1. Cd$_{3}$SeTe$_{2}$ (space group Imm2, #44): PET-OMat-S (machine-learned potential) Hill-averaged shear modulus G$_{H}$ 14.00 GPa, Hill Young's modulus E$_{H}$ 37.31 GPa, Poisson's ratio (Voigt–Reuss–Hill average) 0.332, longitudinal wave speed c$_{L}$ in a polycrystal 3.199 km/s, polycrystalline shear wave velocity 1.603 km/s, elastic Debye temperature θ$_{D}$ 165.1 K
2. Li$_{8}$GeO$_{6}$ (space group P6$_{3}$cm, #185): PET-OMat-S (machine-learned potential) mean atomic volume 9.6 Å^3/atom [experiment: volume 9.37 Å³/atom (diffraction)]
3. zinc blende BP (space group F$\bar{4}$3m, #216), under biaxial strain of +3% in the (001) plane: DFT (PBE) calculated smallest valence-to-conduction band gap at the same k-point 2.918 eV [experiment: BP (F-43m): smallest direct gap 4.25 eV (film, photo- and electroreflectance)]
4. KCuCrN$_{2}$ (potassium copper chromium nitride) (space group P$\bar{4}$m2, #115), in the unit cell of KCuWN$_{2}$: LAK (remark: doubtful) density of states within about 0.2 eV of the Fermi energy 0.318 states/eV per atom
5. Pt$_{5}$IrGeSi$_{5}$ (space group Pm, #6): DFT (PBEsol) density of states within about 0.4 eV of the Fermi energy 0.155 states/eV per atom
6. TiPtSi (titanium platinum silicide) (space group F$\bar{4}$3m, #216): rVV10 enthalpy of formation -0.85 eV atom⁻¹
7. YLuSi2O7 (space group C2/m): r2SCAN meta-GGA enthalpy of formation -3.54 eV atom⁻¹
8. Si$_{3}$C$_{5}$ (space group P$\bar{4}$3m, #215), under biaxial strain of -2.25% in the (001) plane: PBE+D3 lowest optical-branch frequency at the BZ center (negative for an imaginary mode) 387.2 cm⁻¹
9. Fe-Co-Cu compound Fe$_{2}$CoCu (space group P2/m, #10), under biaxial strain of +3.6% in the (001) plane: DFT (PBE) a-axis length 4.578 Å, cell parameter along the b axis 2.615 Å, length of lattice vector c 4.353 Å, density 7.985 g/cc, average nearest-neighbor distance 2.535 Å, minimum first-shell coordination distance d$_{min}$ of Fe 2.535 Å
10. W$_{4}$SeS$_{7}$ (space group Cm, #8), under biaxial strain of -2.4% in the (100) plane: GFN1-xTB (tight binding) (remark: doubtful) reciprocal of the direction-averaged inverse hole effective mass 1.040 m_0
11. NaCl-type VH: DFT-LDA mean atomic volume 7.3 Å^3/atom
12. La$_{4}$FeCuO$_{8}$ (lanthanum iron copper oxide) (space group Cmmm, #65), under biaxial strain of +1.6% in the (010) plane: DFT (PBEsol) (remark: doubtful) density of states within about 0.4 eV of the Fermi energy 0.099 states/eV per atom, spin polarization around the Fermi energy -18.83 %
13. hexagonal diamond Si: DFT (PBE) mean atomic volume 20.4 Å^3/atom [experiment: Si (Fd-3m): volume 20.02 Å³/atom (298 K, diffraction)]
14. In$_{3}$P$_{2}$As (space group Imm2, #44): DFT-LDA (remark: doubtful: it includes the strain energy of another functional's geometry) enthalpy of formation -0.21 eV atom⁻¹
15. MgZnO$_{2}$ (magnesium zinc oxide) (space group P$\bar{6}$m2, #187), under biaxial strain of -2.25% in the (10$\bar{1}$0) plane: GW (G0W0 from PBE) calculated smallest valence-to-conduction band gap at the same k-point 3.788 eV [experiment: MgZnO2 (alloy, P63mc): band gap 4.5 eV (film)]
16. Co3Au3Sn2 (space group Amm2), -1% uniaxial strain along [100]: DFT (PBEsol) maximum distance from Sn to its first-shell neighbors 2.905 Å